First-principles data

orthorhombic Pd₃Ag₂Sn (Cmmm, No. 65), (010) facet, 18.4 Å thick film / HSE06 / calculated band gap 0.00 eV
monoclinic HfScZr₆Sb₄P₄ (Cm, No. 8) / r²SCAN / calculated band gap 0.00 eV
Mn2Ga2Ge (P-3m1), (10-10) surface, 3.5 Å film / HSE06 / calculated band gap 0.00 eV
tetragonal In₂Ga₂AlAs₅ (I4̄m2, No. 119), (100) facet, 8.2 Å thick film / r²SCAN / calculated band gap 1.26 eV
monoclinic Bi₂Sb₂Ga₂Te₉ (C2/m, No. 12), ultrathin sheet, 1-layer slab / HSE06 / calculated band gap 0.71 eV
tetragonal Ru₅GeSi₄ (P4/mmm, No. 123) / HSE06 / calculated band gap 0.00 eV
monoclinic PtGaS (P2₁, No. 4) / HISS / calculated band gap 0.81 eV
orthorhombic Ga₂TeSe (Pnma, No. 62), ultrathin sheet, 1-layer slab / PBEsol+D3 / calculated band gap 1.66 eV; vs measured: GaTe0.5Se0.5 (alloy, monoclinic, C2/m): band gap 1.8 eV (nanostructure, photoluminescence)
orthorhombic Mg₃PtPd (Cmcm, No. 63) / rev-vdW-DF2 / calculated band gap 0.00 eV
MgTiCuIn, thin (110)-oriented layer, t ≈ 11 Å, outermost In atoms replaced with Ga / HSE06 / calculated band gap 0.00 eV
tetragonal Cs₂RuO₂Cl₄ (I4/mmm, No. 139) / HSE06 / calculated band gap 3.27 eV
hexagonal indium(I) selenide (In₂Se) (P6₃/mmc, No. 194) / LDA / calculated band gap 0.00 eV